Calculations on Ag2GeSSe2 (Imm2) with DFT-PBEsol yield a mean atomic volume of 24 Å3/atom.
Calculations on Ga₅Sb₃Se₃ (Pmm2, No. 25) with DFT-PBEsol yield a mean atomic volume of 28 Å3/atom.
Calculations on Hf₂C (R3̄m, No. 166) with DFT-PBEsol yield a mean atomic volume of 16 Å3/atom.
Calculations on CoSbS (P213) with DFT-PBEsol yield a mean atomic volume of 16 Å3/atom. When CoSbS (Pmn21) is measured, the volume is 17.15 Å³/atom (diffraction).
With DFT-PBEsol, we obtain for InSc₃Ag₂ (P4/mmm, No. 123) a mean atomic volume of 20 Å3/atom.
With MACE-MPA-0 (machine-learned potential), we obtain for ordered W₁.₅Mo₀.₅Ru (P4/mmm, No. 123) a mean atomic volume of 15 Å3/atom.
With DFT-PBEsol, we obtain for Cu2In (Cmcm) a mean atomic volume of 15 Å3/atom.
Calculations on rhombohedral LaAlO3 (R-3c) (-4.5% biaxial strain in the (0001) plane) with r2SCAN+D3(BJ)-ATM yield a mean atomic volume of 10 Å3/atom. In experiments on unstrained LaAlO3 (R-3c), the volume is 10.85 Å³/atom (diffraction).
With r2SCAN+rVV10, we obtain for Sc₄AsSe₃ (Cmmm, No. 65) a mean atomic volume of 20 Å3/atom.
Calculations on ordered Mg₀.₅Cd₀.₅SiP₂ (I4̄, No. 82) with DFT-PBEsol yield a mean atomic volume of 21 Å3/atom.
With DFT (LDA), we obtain for fluorite-type PtSn₂ a mean atomic volume of 22 Å3/atom. As measured, it has a volume of 22.25 Å³/atom (diffraction).
With DFT (LDA), we obtain for ordered PbS₀.₂₅Se₀.₅Te₀.₂₅ (P4/mmm, No. 123) (+0.5% biaxial strain in the (001) plane) a mean atomic volume of 28 Å3/atom.
Calculations on LaHfNO₂ (I2₁2₁2₁, No. 24) with DFT-r2SCAN yield a mean atomic volume of 14 Å3/atom.
With OFR2, we obtain for Ca₂Rh₂Zn (Immm, No. 71) a mean atomic volume of 20 Å3/atom.
Calculations on Cd₄Zn₂Se₂Te₃S (P1, No. 1) (+1% biaxial strain in the (100) plane) with DFT-HSE06 yield a mean atomic volume of 30 Å3/atom.
Calculations on L12 Mn3Ge (Pm-3m) with r2SCAN+rVV10 yield a mean atomic volume of 13 Å3/atom.
With PBEsol+U, we obtain for ordered SrCuSi₀.₅Ge₀.₅ (P6̄m2, No. 187) a mean atomic volume of 22 Å3/atom.
Calculations on CdSe (R3̄m, No. 166) with r2SCAN+rVV10+SOC yield a mean atomic volume of 30 Å3/atom. Experiment gives CdSe (P63mc) a volume of 28.05 Å³/atom (diffraction).
Calculations on Sr2Ir2GaGe (P4mm) with DFT-PBEsol yield a mean atomic volume of 23 Å3/atom.
With N12, we obtain for RhPdZnAl (P4mm, No. 99) (remark: doubtful: it relaxed to a cell whose proportions differ from the given one's by over 8%) a mean atomic volume of 14 Å3/atom.
With PET-OMat-S (machine-learned potential), we obtain for ordered RuGe₀.₂₅Si₀.₇₅ (R3, No. 146) (at 4 GPa) a mean atomic volume of 13 Å3/atom.
Calculations on Si-III (-0.8% biaxial strain in the (001) plane) with Stillinger-Weber (force field) yield a mean atomic volume of 18 Å3/atom. Measurements on unstrained Si (Ia-3) find a volume of 18.26 Å³/atom (diffraction).
Calculations on BaZn₂P₂ (Fmmm, No. 69) with HSEsol yield a mean atomic volume of 20 Å3/atom. Measurements on BaZn2P2 (I4/mmm) find a volume of 21.37 Å³/atom (diffraction).
With DFT-PBEsol, we obtain for CaCo₂O₆ (P3̄1m, No. 162) a mean atomic volume of 11 Å3/atom.